Calculated properties

lead zirconium titanium oxide (Pb2ZrTiO6) (space group P4mm, #99) by LDA → formation energy -2.77 eV/atom
intermetallic VFe2Rh (space group R-3m, #166) by PBE → volume 12.1 Å³/atom
intermetallic W2IrPt (space group Pmm2, #25) by r²SCAN → density of states within about 0.2 eV of the Fermi level 0.451 states/eV per atom, mean Fermi velocity 5.637 10⁵ m/s
Zr3GeO8 (space group I-42m, #121), -1.6% biaxial strain in the (001) plane by LDA → volume 10.4 Å³/atom; vs expt.: unstrained Zr3GeO8 (I-42m): volume 10.91 Å³/atom (diffraction)
CuAu-ordered Ga2PAs, +0.5% uniaxial strain along [001] by GFN1-xTB (tight binding) → energy relative to the unstrained cell 0.113 meV/atom, uniaxial stress, positive in tension 0.322 GPa
BiSbS3, 2D form, +1.5% uniaxial strain in its plane, at right angles to a shortest lattice vector by PET-OMat-S (machine-learned potential) → energy relative to the unstrained cell 1.137 meV/atom, uniaxial stress, positive in tension 0.873 N/m
tungsten molybdenum sulfide (WMoS4), 2D form, +2.25% biaxial strain in its plane by HSEsol → calculated band gap 1.95 eV
Ba2Hf2P3Cl3 (space group P-6m2, #187), -3% biaxial strain in the (0001) plane by PBEsol → volume 22.7 Å³/atom
indium gallium aluminum oxide (In2GaAlO6) (space group P-6m2, #187), -0.5% biaxial strain in the (0001) plane by PBEsol → energy relative to the unstrained cell 0.551 meV/atom, mean in-plane stress, positive in tension -1.559 GPa
lead niobium tin oxide (Pb2NbSnO6) (space group I4/m, #87) by PBEsol → density of states within about 0.2 eV of the Fermi level 0.345 states/eV per atom
aluminum indium gallium oxide (AlInGa2O6) (space group P-3m1, #164), -1.5% biaxial strain in the (10-10) plane by PBE → volume 10.9 Å³/atom
Sn2GeSiO8 (space group I-4, #82) by LDA → formation energy -2.16 eV/atom
Cs2LiBiCl6 (space group P4/mmm) by PET-OMat-S (machine-learned potential) (remark: without LO-TO splitting) → highest zone-center phonon frequency 244 cm-1
cobalt nitride (CoN) (space group F-43m, #216), -3.6% uniaxial strain along [111], other dimensions held by LDA → calculated band gap 0.00 eV
Si3Sn (space group P-4m2, #115), -0.8% biaxial strain in the (001) plane by r²SCAN → energy relative to the unstrained cell 1.350 meV/atom, mean in-plane stress, positive in tension -1.169 GPa
KNaH2S2 (space group Pm, #6) by PET-OMat-S (machine-learned potential) (remark: without LO-TO splitting) → highest zone-center phonon frequency 2577 cm-1